Computed values

formula & space group & system & theory & remark & result & measured \\
\hline
Si2N2O & Cmc21 & -1% uniaxial strain along [001] & PET-OMat-S (machine-learned potential) & - & volume 12.1 Å³/atom & unstrained Si2N2O (Cmc21): volume = 11.70 Å³/atom (diffraction) \\
Ge2CO2 & I-4m2 & +0.5% biaxial strain in the (001) plane & r2SCAN+D3(BJ) & - & volume 11.8 Å³/atom & - \\
Sb2Ga3As5 & Cm & - & MACE-MPA-0 (machine-learned potential) & doubtful: the cells may differ in a second way, such as a distortion that only some of them made, so their differences needn't come from the stated change; without LO-TO splitting & top optical phonon 249 cm-1 & - \\
ZrSnS2Se2 & - & two-dimensional structure, +1% biaxial strain in its plane & PBEsol & doubtful: the gap is so narrow that the bands may be crossed or inverted & computed smallest direct gap 0.732 eV & - \\